1. Ba4PoTe3 (space group Pm-3m, cubic), +0.8% equibiaxial strain in (001): DFT-r2SCAN average volume per atom 45.3 A^3/atom
2. BaRu2Cd (space group R-3m, rhombohedral): rMS-RPBEl average volume per atom 26.5 A^3/atom
3. ZrAlC (space group P4/nmm): DFT-r2SCAN average volume per atom 14.2 A^3/atom
4. MnOsAl (space group P4/nmm, tetragonal): PET-OMat-S (machine-learned potential) average volume per atom 12.8 A^3/atom
5. Ti3Ir2Pt (space group P4/mmm, tetragonal): DFT-HSE06 average volume per atom 14.9 A^3/atom
6. Ba2AgCu (space group R3m), -3% biaxial strain in the (11-20) plane: MACE-MPA-0 (machine-learned potential) average volume per atom 38.9 A^3/atom
7. Ag2Cu5 (space group I4/mmm): DFT-HSE06 average volume per atom 13.7 A^3/atom
8. NbZr3Ti2N6 (space group P-3m1): PET-OMat-S (machine-learned potential) average volume per atom 11.1 A^3/atom
9. BaAu3Ga (space group I4mm): DFT-r2SCAN average volume per atom 23.6 A^3/atom
10. NbCdI4 (space group C2/m, monoclinic): vdW-DF-cx average volume per atom 32.9 A^3/atom
11. Mg2AuIn (space group P4/mmm, tetragonal): DFT (LDA) average volume per atom 18.6 A^3/atom
12. SrAg2S2 (space group P-3m1, trigonal): DFT (LDA) average volume per atom 20.5 A^3/atom
13. Hg4SSe2Te (space group I-42m): N12 average volume per atom 29.9 A^3/atom
14. LaFe2SiP (space group I4mm): DFT-HSE06 average volume per atom 15.5 A^3/atom
15. GeCdZn5Se7 (space group R3m, rhombohedral): PET-OMat-S (machine-learned potential) average volume per atom 25.5 A^3/atom
16. Rb2Cd2F4BrCl (space group I4mm): DFT-PBEsol average volume per atom 23.3 A^3/atom
17. NaAlH4 (space group Cmcm, orthorhombic): GAM average volume per atom 14.2 A^3/atom; vs experimental value: NaAlH4 (I41/a): volume = 11.92 Å³/atom (diffraction)
18. rhombohedral Bi (space group R-3m), +1.5% uniaxial strain along [1-100]: DFT-r2SCAN average volume per atom 36.8 A^3/atom; vs experimental value: unstrained Bi (R-3m): volume = 35.07 Å³/atom (78 K, diffraction)
19. InGa2AsSb2 (space group P3m1, trigonal), -3.6% equibiaxial strain in (0001): DFT-r2SCAN average volume per atom 27.4 A^3/atom
20. YbAgRuSi2 (space group F222, orthorhombic): PET-OMat-S (machine-learned potential) average volume per atom 17.0 A^3/atom
21. Hf3S3Se2Te (space group R3, rhombohedral): r2SCAN+D3(BJ)-ATM+SOC average volume per atom 25.2 A^3/atom
22. InAl3BiAs3 (space group Pm): PET-MAD-S 1.6 (machine-learned potential) average volume per atom 26.4 A^3/atom
23. SbAlO3 (space group R3m, rhombohedral): vdW-DF3-opt2 average volume per atom 11.4 A^3/atom
24. RhNiIn2 (space group P4/mmm, tetragonal): DFT-r2SCAN average volume per atom 15.9 A^3/atom
25. CdBi2HfO6 (space group R3): DFT-HSE06 average volume per atom 14.8 A^3/atom
26. RuCu2 (space group P-3m1, trigonal): DFT-PBEsol average volume per atom 12.2 A^3/atom
27. Pd7Pb (space group I4/mmm): GFN1-xTB (tight binding) average volume per atom 16.4 A^3/atom
28. NaGeSb (space group R3m, rhombohedral): DFT-r2SCAN average volume per atom 27.8 A^3/atom
29. MgHgO2 (space group C2/c): OFR2 average volume per atom 13.0 A^3/atom
30. AgAlSiS4 (space group I-4, tetragonal): DFT-PBEsol average volume per atom 21.4 A^3/atom
31. Ta2InC (space group R3m, rhombohedral): DFT-r2SCAN average volume per atom 15.5 A^3/atom
32. Rb3TeF (space group Pm-3m, cubic): DFT-HSE06 average volume per atom 34.3 A^3/atom